First-principles data

When Sn2Si3O10 (#5) (constrained to the Ge2Si3O10 lattice) is calculated with DFT (r2SCAN), the effective mass of electrons is 0.87 mₑ.
We ran HSE06@PBE on NaGe2N3 (#36) (uniaxial strain ε = -0.75% along [010]) and found that its computed minimum direct band gap is 3.760 eV.
When WTeO6 (P4/mmm) (at 15 GPa) is calculated with DFT (r2SCAN), the atomic volume is 12.7 Å3/atom.
When Sn2PtS5Se (#8) (+3% biaxial (100) strain at constant perpendicular cell length) is calculated with PBE+D3(BJ) (remark: doubtful: the k-points may have missed a band edge, or a crossing of bands), the effective mass of electrons is 1.21 mₑ.
When Ge3Si (#31) (uniaxial strain ε = -0.75% along [001]) is calculated with DFT (LDA), the atomic volume is 21.1 Å3/atom.
We ran DFT-PBEsol on TiZr2NbSi4 (#25) and found that its ΔH_f is -0.59 eV per atom.
When Nb3ZrO8 (#121) is calculated with DFT-PBEsol, the calculated density is 6.510 g/cc, the ⟨d_NN⟩ is 2.013 Å, the unit-cell edge length a is 5.011 Å, the unit-cell parameter c is 10.12 Å and the Nb-site bond length averaged over the 4 nearest neighbours is 2.011 Å.
When a sheet of NbSe2 (both in-plane lattice constants changed by -0.75%) is calculated with WC, the density of states N(E) averaged over approximately E_F ± 0.2 eV is 0.860 states/eV per atom.
When MnO2 (P42/mnm) is measured, the volume is 9.25 Å³/atom (diffraction). We ran DFT-PBEsol on beta-MnO2 (#136) and found that its atomic volume is 9.0 Å3/atom.
Experiment gives PbHfO3 (Pbam) at ambient pressure a volume of 13.97 Å³/atom (diffraction). We ran DFT (r2SCAN) on cubic perovskite PbHfO3 (pressure: 4 GPa) and found that its atomic volume is 13.6 Å3/atom.
When SnGeS3Se (#1) is calculated with DFT (r2SCAN) (remark: doubtful), the directional harmonic mean hole mass ⟨1/m_h*⟩⁻¹ is 1.020 mₑ.
We ran DFT (LDA) on defect chalcopyrite HgGa2Se4 (I-4) (+1.5% uniaxial strain along [001]) and found that its effective mass of electrons is 0.09 mₑ.
We ran DFT (LDA) on NiCu3Al4 (#123) (ε_biax = +1.5% in the (110) plane) and found that its density of states N(E) averaged over approximately E_F ± 0.2 eV is 0.253 states/eV per atom.
When LiBiTi2O6 (R3) is calculated with r2SCAN+SOC, the atomic volume is 11.5 Å3/atom.
Measurements on CdS (P63mc) find a static permittivity of 9.02 (single crystal, 300 K, component for shear acoustic mode). When wurtzite CdS (P63mc) is calculated with r2SCAN+D4, the static k value is 8.8.
We ran DFT-PBEsol on WO3 (#221) (uniaxial strain ε = -4.5% along [001]) and found that its strain energy per atom is 66.63 meV/atom and its uniaxial stress (+ tensile, − compressive) is -36.43 GPa.